Computed values

Task: estimate the r2SCAN result for Ba2CaPd4Ge3 (P-4m2).
Answer: bulk modulus 71 GPa

Task: estimate the r2SCAN result for La2Ni4ZnP3 (#115).
Answer: bulk modulus 135 GPa

Task: estimate the r2SCAN result for YRhIn (P-62m).
Answer: bulk modulus 106 GPa

Task: estimate the r2SCAN result for B19 MoRh.
Answer: bulk modulus 287 GPa

Task: estimate the r2SCAN result for Pr2Mo4O15 (P-1).
Answer: bulk modulus 54 GPa

Q: What does r2SCAN give for YRuGeSi (#11)?
A: The bulk modulus is 129 GPa.

Task: estimate the r2SCAN result for Ir2PdZn4 (#139).
Answer: bulk modulus 172 GPa

Q: What does r2SCAN give for Cu3AlS4 (#121)?
A: The bulk modulus is 89 GPa.

Task: estimate the r2SCAN result for MnNi2Rh (P4/mmm).
Answer: bulk modulus 175 GPa

Task: estimate the r2SCAN result for ZrTaCu2Ge4 (P4mm).
Answer: bulk modulus 143 GPa

Task: estimate the r2SCAN+rVV10 result for ZrSnSe2S2 (#31).
Answer: bulk modulus 33 GPa

When Hf3N4 (I-43d) is measured, the bulk modulus is 227 GPa (powder, compression measurements).
Q: What does r2SCAN give for Th3P4-type hafnium(IV) nitride?
A: The bulk modulus is 217 GPa.

Q: What does r2SCAN+U give for Ca2BiMnO6 (#36)?
A: The bulk modulus is 72 GPa.

Q: What does r2SCAN give for Zr2Al (#140)?
A: The bulk modulus is 104 GPa.

Task: estimate the r2SCAN result for Y3PtZn3 (#44).
Answer: bulk modulus 72 GPa

Q: What does r2SCAN give for SmPd2As2 (I4/mmm)?
A: The bulk modulus is 117 GPa.